Calculated properties

formula	space group	method	volume [Å3/atom]	experiment
MgTe	F-43m	PBEsol	33.4	MgTe (P63mc): volume 32.42 Å³/atom (diffraction)